Calculated properties

Within GFN1-xTB (tight binding), Ge3C (No. 156) is found to have a volume per atom of 19.4 Å^3/atom.

Within HSE06@PBE, HfSrO3 (No. 127) is found to have a calculated minimum direct energy gap of 5.672 eV. Measurements on HfSrO3 (Pnma) find a band gap of 6.1 eV (film, spectroscopic ellipsometry).

tetragonal Ru2Ge3 (+0.75% biaxial strain in the (001) plane) was studied in DFT (LDA) (remark: doubtful: the gap is so narrow that the bands may be inverted), where its electron effective mass m* equals 2.06 m_e.

CeLaRu4 (F-43m) (at 8 GPa) was studied in DFT-PBEsol, where its lattice parameter a equals 7.420 Å, its volumetric mass density equals 11.11 g/cm3, its average distance from each atom to its closest neighbor equals 2.771 Å, its shortest Ru–neighbor distance in the first coordination shell equals 2.619 Å, its distance from ruthenium to the furthest atom in its first coordination sphere equals 2.628 Å and its ΔV/V0 equals -4.101 %.

Sr3BaF8 (No. 221) was studied in PET-MAD-S 1.6 (machine-learned potential), where its volume per atom equals 17.1 Å^3/atom.

Within DFT-PBEsol, Ag (No. 225) is found to have a mean Fermi speed of 14.16 10⁵ m/s, a directionally averaged bare plasma frequency of 9.207 eV and a direction-averaged resistivity scaling figure of merit (ρ0λ) of 8.333 10⁻¹⁶ Ω m². Experiment gives it a plasma energy of 9.2 eV (optical constants).

2H-CuScO2 was studied in rigid-ion Morse (force field), where its volume per atom equals 12.7 Å^3/atom. Measurements on it find a volume of 12.77 Å³/atom (50 K, diffraction).

Al3In2N5 (No. 166) (+2.4% biaxial strain in the (0001) plane) was studied in DFT-r2SCAN, where its volume per atom equals 10.4 Å^3/atom.

FeLiF4 (No. 141) (at 5 GPa) was studied in DFT-PBE (remark: not the ground state; doubtful), where its electron effective mass m* equals 6.00 m_e.

Ge3Si3N8 (C2) was studied in PET-OMat-S+D3(BJ) (machine-learned potential) (remark: without LO-TO splitting), where its highest phonon wavenumber at q = 0 (without LO–TO splitting) equals 913 cm^-1.

Within DFT-r2SCAN, PtZrP2Cl2 (No. 10) is found to have a volume per atom of 20.8 Å^3/atom.

MgMnPCl (R3m) was studied in DFT (LDA) (remark: not the ground state), where its N(E) within ~0.2 eV of EF equals 0.538 states/eV per atom, its mean Fermi speed equals 2.326 10⁵ m/s, its spin polarization ratio near the Fermi energy equals 0.59 % and its largest single-site spin moment (m_max) equals 3.063 Bohr magnetons.

Within GW (G₀W₀@LDA), WMoS3Te (P3m1) (-4.5% biaxial strain in the (0001) plane) is found to have a calculated VBM–CBM gap of 0.85 eV.

Within MACE-MPA-0 (machine-learned potential), Ag3Au (No. 65) (+2.4% shear strain between [010] and [100]) is found to have a strain energy of 1.307 meV/atom and a shear stress of 0.973 GPa.

Within SevenNet-l3i5 (machine-learned potential), InAl3N4 (No. 139) (+1.2% uniaxial strain along [001]) is found to have a volume per atom of 9.8 Å^3/atom.

A 2D sheet of Sn3ZrS4Se4 was studied in HSE06@PBE, where its calculated minimum direct energy gap equals 1.524 eV.

SnMgSTe (No. 123) was studied in MACE-MPA-0 (machine-learned potential), where its frequency of the lowest Γ-point optical mode (negative values denote imaginary frequencies) equals -163.9 cm^-1.

Within DFT-PBE, Ge5Si11 (Pm) is found to have a volume per atom of 21.3 Å^3/atom.

RbBiF6 (R-3) was studied in HSE06@PBE, where its calculated minimum direct energy gap equals 5.514 eV.

Within LAK, TiCu3O4 (P2/m) (at 4.5 GPa) is found to have a net magnetization of 0.12 Bohr magnetons per atom.

Within rSCAN, Ni3Zn3Sn2 (Pmm2) (remark: doubtful: it includes the strain energy of another functional's geometry) is found to have a formation energy per atom of 0.00 eV atom⁻¹.

Within Vashishta (force field), WZ InP (-2% biaxial strain in the (0001) plane) is found to have a frequency of the lowest Γ-point optical mode (negative values denote imaginary frequencies) of 74.45 cm^-1.

Within DFT-PBE, InFe2Hf2 (No. 127) is found to have a lattice parameter a of 7.213 Å and a length of lattice vector c of 3.347 Å.

Within PET-OMat-S (machine-learned potential), RuCo3Si8 (Cmmm) is found to have a bulk modulus B of 167 GPa.